ScAgC in P2_1/m, no. 11; DFT-r2SCAN; volume 14.6 Å³ per atom
Rh2GeS5 in P-6m2, no. 187; r²SCAN+rVV10; volume 17.5 Å³ per atom
CrGa in R-3m; DFT-PBEsol; maximum local moment m_max 1.18 μB; magnetisation μ0M 0.10 T; Fermi-level spin polarization magnitude 20 %
CuSc2O3(TeO3) in Pbcm, no. 57; r²SCAN+rVV10; volume 12.3 Å³ per atom
MnPdZn in P4/mmm, no. 123; DFT-r2SCAN; formation energy per atom -0.40 eV per atom
In2GeS5 in C2/m; r²SCAN+rVV10; net magnetization 0.00 μB per atom
Cu4IrO4 in Immm, no. 71; DFT-r2SCAN; calculated band gap Eg 0.00 eV
cadmium polonide in Pnnm, no. 58; DFT-r2SCAN; D_calc 7.09 g/cm³; cohesive energy Ec 1.95 eV per atom [experimental value: CdPo (sphalerite, F-43m): density = 7.2 g/cm³]
Bi3TcO7 in P21; DFT-r2SCAN; net magnetization 0.18 μB per atom
TiCu3P2 in P2_1/m, no. 11; r²SCAN+rVV10 (remark: the magnetic order is undecided); net magnetization 0.00 μB per atom
ordered GeSe0.5S0.5(100) slab in P2_1/m, no. 11; r²SCAN+rVV10; ionisation energy 4.96 eV [experimental value: GeSe0.5S0.5 (alloy, Pnma): ionisation energy = 5.6 eV (XPS)]
LiBiS2 in P-3m1; r²SCAN+rVV10; D_calc 5.39 g/cm³; decomposition energy (negative if stable) 50 meV per atom; cohesive energy Ec 3.39 eV per atom
B2N2Se in P1, no. 1; DFT-HSE06; calculated minimum vertical gap between the valence and conduction bands 2.86 eV
CoIr2S4 in Fd-3m, no. 227; DFT-r2SCAN; calculated band gap Eg 0.61 eV
spinel tricobalt tetraoxide; r²SCAN+U+rVV10; volume 9.4 Å³ per atom [experimental value: volume = 9.43 Å³/atom (301 K, diffraction)]
HfHO in P4/nmm, no. 129; r²SCAN+rVV10; bulk modulus K 190 GPa
Cu8P7 in P-3m1, no spin; r²SCAN+rVV10; formation energy per atom 0.00 eV per atom
Sc7HfO4N4 in P4/mmm, no. 123; DFT-r2SCAN; formation energy per atom -2.68 eV per atom
Ag2Mg2SiO5 in Ama2; DFT-r2SCAN; D_calc 4.85 g/cm³; decomposition energy (negative if stable) 27 meV per atom; cohesive energy Ec 4.98 eV per atom
YReNSeF2 in P-1; r²SCAN+rVV10; calculated band gap Eg 1.49 eV
kagome-staircase nickel orthovanadate; r²SCAN+U; formation energy per atom -1.90 eV per atom
lithium metaborate(010) slab in Pca2_1, no. 29; DFT-r2SCAN; ionisation energy 6.95 eV
ScTi4CoPd14 in P4/mmm, double counting: fixed, bands: pbesol, kelvin: 600; PBEsol+DMFT at 600 K with a fixed double counting, paramagnetic; calculated paramagnetic-phase band gap from dynamical mean-field theory 0.0 eV; DMFT mass enhancement 1/Z 1.60; electronic specific heat coefficient γ per formula unit from dynamical mean-field theory 30.9 mJ/(mol K²); largest long-time local moment (z component, paramagnetic DMFT) 1.55 μB; maximum DMFT instantaneous local moment √⟨m_z²⟩ 1.83 μB
Sr2N3H in I41md; DFT-r2SCAN; net magnetization 0.00 μB per atom